compound, space group, experiment, method, calculated VBM–CBM gap [eV]
CsCuSe4, No. 4, -, DD-r2SCANH with spin-orbit coupling, 2.11
Ba4LaSbTe4, R3m, -, HSE06, 1.45
AlOF (aluminium oxyfluoride), No. 157, -, r2SCAN+D4, 5.63
K2Cu2TiS4, No. 132, band gap = 2.04 eV (optical absorption), HSEsol, 2.54
BaMg2P2, No. 164, -, rev-vdW-DF2, 1.17
CuZn2GaTe4, No. 121, -, PBEsol, 0.70
Na3LuSb2, No. 122, -, HSE06, 1.96
Rb5Ag2F8, No. 71, -, PBE, 0.65
Se3I2Br2, No. 2, -, r2SCAN+rVV10, 1.64
Ba2InTaO6 (barium indium tantalate), No. 166, -, HSE06, 4.14
RbLiWO4, No. 216, -, r2SCANh, 5.54
Ac2CoInO6, No. 12, -, r2SCAN+U, 2.38
ZnCo4S5, No. 160, -, r2SCAN+rVV10, 0.37
KTaCl6 (potassium hexachlorotantalate(V)), No. 82, -, an optimally tuned hybrid with spin-orbit coupling, 5.61
Mg2Al2Si2O9, No. 165, -, DD-r2SCANH, 9.48
TlAsO3, P-31c, -, r2SCAN+rVV10, 2.47